[PBEsol] ZnGa4As4S in R3m (remark: doubtful): κ_L along the c axis at 300 K = 16.84 W m-1 K-1
[r2SCAN] CaSc2Cu3 in P4/mmm, No. 123: volume = 18.4 Å3/atom
[HSE06] Ti8NbVCo2 in I4/mmm, +1% biaxial strain in the (001) plane: density of states within about 0.4 eV of the Fermi energy = 1.124 states/eV per atom
[HSE06] Tl2CdSnTe4 in I-42m, No. 121: computed direct band gap = 0.561 eV
[r2SCAN] Na2Mg2Si2O7 in P-31m: computed direct band gap = 4.915 eV
[PBEsol] MgZr2Sn in P4/mmm, No. 123: volume = 21.1 Å3/atom
[r2SCAN] lanthanum yttriate in P2_1/m, No. 11: volume = 18.7 Å3/atom
[LDA] MnGa4 in Im-3m, No. 229, P = 2 GPa: density of states within about 0.4 eV of the Fermi energy = 0.496 states/eV per atom, highest spin moment of any atom = 0.677 μB [measured: MnGa4 (cubic PtHg4 type, Im-3m) at ambient pressure: ordered moment 0.8 μB (for Mn, 1.5 K, neutron powder diffraction)]
[SevenNet-l3i5+D3(BJ) (machine-learned potential)] BiRhI6 in C2, No. 5, ε_[100] = -1.5%, uniaxial: volume = 37.0 Å3/atom
[PBEsol] In2AlP2Sb in P3m1, No. 156: ρ = 4.607 g cm⁻³, average nearest-neighbor distance = 2.543 angstrom, a = 4.192 angstrom, c = 10.43 angstrom, average distance from the Al site to its 4 nearest neighbors = 2.538 angstrom
[HSE06] lead(II) titanate in C2/m, No. 12: computed electronic band gap = 3.66 eV
[r2SCAN] InAl2GaP2Sb2 in Pm: ρ = 4.363 g cm⁻³, average nearest-neighbor distance = 2.474 angstrom, a = 6.853 angstrom, length of lattice vector b = 4.181 angstrom, c = 7.225 angstrom, conventional unit cell angle β = 90.16 deg
[PBEsol] Mg2PtSn in P6_3/mmc, No. 194: volume = 19.3 Å3/atom
[DD-RSH-CAM] Tl2BaSn2Te4 in C2/m: computed direct band gap = 1.120 eV
[PET-OMat-S (machine-learned potential)] InAl2N3 in I-4m2, at 10 GPa: volume = 11.6 Å3/atom
[TASK] Li2YAlO4 in I-42m, No. 121 (remark: doubtful): electron band mass = 2.40 m_0
[PBEsol] Ba4GeP in P4/mmm, No. 123, sheared by +1.8% between the [110] and [001] axes (remark: without LO-TO splitting): maximum zone-center phonon frequency (no LO-TO splitting) = 190 cm^-1
[HSE06] Pb4SnSTe4 in R-3m, No. 166, -1% (10-10) biaxial strain: frequency of the lowest Γ-point optical mode (negative values denote imaginary frequencies) = -25.04 cm^-1
[r2SCAN] Cu2CdSnS2Te2 in Fmm2, No. 42: a = 8.352 angstrom, length of lattice vector b = 8.376 angstrom, c = 11.65 angstrom, ρ = 5.523 g cm⁻³, average nearest-neighbor distance = 2.451 angstrom
[PET-MAD-S 1.6 (machine-learned potential)] Li2RaGeSe4 in I-42m, No. 121, -0.8% (001) biaxial strain: volume = 27.3 Å3/atom
[r2SCAN] BaGeF4 in P4/mmm, No. 123: volume = 16.6 Å3/atom
[PBEsol] potassium tin tribromide in R3c, No. 161: hole effective mass m_h* harmonically averaged over directions = 0.221 m_0, G_VRH = 4.97 GPa, Young's modulus (Voigt–Reuss–Hill average) = 13.70 GPa, C11 = 25.63 GPa, C12 = 17.12 GPa, C13 = 16.41 GPa
[HSE06] Ge5Sn in P3m1: density of states within about 0.2 eV of the Fermi energy = 0.011 states/eV per atom
[r²SCAN+SOC] SrLuPt2Ga2 in P-3m1: volume = 21.3 Å3/atom